Ba<sub>2</sub>OsCdC<sub>6</sub> (Fm-3m) was studied in PBEsol, where its volume equals 16 Å³ per atom.
Within PET-OMat-S (machine-learned potential), rock-salt lanthanum antimonide (Fm-3m) ((001)-plane biaxial strain: -1%) is found to have a volume of 34 Å³ per atom. In the lab, unstrained LaSb (Fm-3m) shows a volume of 34.17 Å³/atom (diffraction).
Within PET-OMat-S (machine-learned potential), ordered Sn<sub>0.125</sub>Ge<sub>0.25</sub>Si<sub>0.625</sub> (P3m1) ((0001)-plane biaxial strain: -1.6%) is found to have a volume of 22 Å³ per atom.
ordered MgS<sub>0.5</sub>Se<sub>0.5</sub> (R3m) was studied in PBEsol, where its volume equals 24 Å³ per atom.
Within PBEsol+D3(BJ), In<sub>2</sub>BP<sub>2</sub>As (P3m1) is found to have a volume of 21 Å³ per atom.
SnSi<sub>5</sub>C<sub>6</sub> (Pm) ((001)-plane biaxial strain: +0.75%) was studied in PBEsol, where its volume equals 11 Å³ per atom.
Within revPBE, Hf4ZnSn (C2/m) is found to have a volume of 21 Å³ per atom.
RhPtAl<sub>2</sub> (C2/m) was studied in PW91, where its volume equals 15 Å³ per atom.
Within PET-OMAD-S (machine-learned potential), HfZrIn (Ima2) is found to have a volume of 22 Å³ per atom.
Na<sub>2</sub>MnCoAs<sub>2</sub> (P-4m2) ((110)-plane biaxial strain: -0.8%) was studied in MACE-MPA-0 (machine-learned potential), where its volume equals 18 Å³ per atom.
Within PBE+D3, 1T-SnSe2 (P-3m1) is found to have a volume of 27 Å³ per atom. When SnSe2 (P-3m1) is measured, the volume is 25.73 Å³/atom (diffraction).
Within CHGNet 0.3.0 (machine-learned potential), ThPt2Si2 (P4/nmm) (-2% biaxial strain in the (001) plane) is found to have a volume of 18 Å³ per atom.
Within PBE, wurtzite magnesium sulfide (P6<sub>3</sub>mc) ((0001)-plane biaxial strain: -1.6%) is found to have a volume of 23 Å³ per atom. As measured, unstrained MgS (Fm-3m) has a volume of 17.61 Å³/atom (diffraction).
Within r2SCAN, GeBi<sub>2</sub>Se<sub>2</sub>Te<sub>2</sub> (I-4m2) is found to have a volume of 30 Å³ per atom.
Within Stillinger-Weber (force field), Cd2Zn6S5Se3 (P3m1) is found to have a volume of 22 Å³ per atom.
Ca2Ni6P5 (I4/mmm) (at 4 GPa) was studied in PET-OMAD-S (machine-learned potential), where its volume equals 13 Å³ per atom.
Within LDA+U, ordered Mg<sub>0.5</sub>Zn<sub>0.5</sub>O (P4/mmm) is found to have a volume of 9 Å³ per atom.
Within optB88-vdW, CdTe (cadmium telluride) is found to have a volume of 37 Å³ per atom. Measurements on it find a volume of 34.01 Å³/atom (diffraction).
Within GFN1-xTB (tight binding), BP (Fm-3m) is found to have a volume of 11 Å³ per atom. Measurements on BP (F-43m) find a volume of 11.77 Å³/atom (diffraction).
ordered ZnSe<sub>0.25</sub>Te<sub>0.75</sub> (Pmm2) was studied in PBEsol, where its volume equals 26 Å³ per atom.
BeAg4O6 (#166) was studied in optB88-vdW, where its volume equals 15 Å³ per atom.
Within PET-OMAD-S (machine-learned potential), PtCdSeTe (P4/mmm) is found to have a volume of 22 Å³ per atom.
Within PBEsol, titanium dioxide(B) ((010)-plane biaxial strain: +2.4%) is found to have a volume of 12 Å³ per atom. In the lab, unstrained TiO2 (P42/mnm) shows a volume of 10.41 Å³/atom (diffraction).
Ba<sub>2</sub>TiSnO<sub>6</sub> (P4/mmm) ((001)-plane biaxial strain: -0.5%) was studied in rigid-ion Morse (force field), where its volume equals 13 Å³ per atom.